Calculated properties

Calculations on CsSiS$_3$ (space group #2) with SCAN+rVV10 (remark: doubtful: it includes the strain energy of another functional's geometry) yield a heat of formation of -1.07 eV/atom. Calculations on TiRhCu$_4$ (space group #216) with SevenNet-l3i5 (machine-learned potential) yield a bulk modulus of 193 GPa. With GGA-PBEsol, we obtain for ScAuSn (space group #189) a heat of formation of -0.68 eV/atom. With r2SCAN meta-GGA, we obtain for Ni$_7$AgIn$_4$ (space group #44) a heat of formation of 0.03 eV/atom. With GLLB-SC, we obtain for MgZn$_5$S$_6$ (space group #156) a calculated smallest valence-to-conduction band gap at the same k-point of 3.873 eV. Calculations on K3TeO4F (space group P-43m) with HSEsol yield an electron band mass of 0.69 mₑ. With r2SCAN meta-GGA, we obtain for Ga$_7$P$_2$N$_4$Sb (space group #160) a heat of formation of -0.22 eV/atom. With GGA-PBEsol, we obtain for Sb$_6$WO$_{12}$ (space group #148) a V/N of 15.2 Å^3/atom. Calculations on LiTaO$_3$ (space group #65) with EV93 yield a calculated energy band gap of 2.68 eV. Experimentally, LiTaO3 (near-stoichiometric ferroelectric LiTaO3, R3c) has an optical gap of 4.7 eV (UV-visible-NIR absorption). With PET-OMat-S (machine-learned potential), we obtain for VNbO4 (space group P21/m) (+4.5% shear strain between [001] and [100]) a total energy per atom referenced to zero strain of 1.940 meV per atom and a τ of 0.761 GPa. With r2SCAN meta-GGA, we obtain for MnZnGa$_4$O$_8$ (space group #216) (+1% (111) biaxial strain) a largest atomic spin magnetic moment of 4.467 Bohr magnetons, a total energy per atom referenced to zero strain of 2.219 meV per atom and an average in-plane stress (tensile positive) of 3.508 GPa. Calculations on C$_{10}$H$_{10}$FeN$_4$O$_{10}$ (space group #2) (under 3 GPa pressure) with PBEsol+DMFT yield a maximum dynamically screened moment of a d shell in the paramagnetic state of 3.853 Bohr magnetons and a largest unscreened (instantaneous) d-shell local moment of 3.875 Bohr magnetons.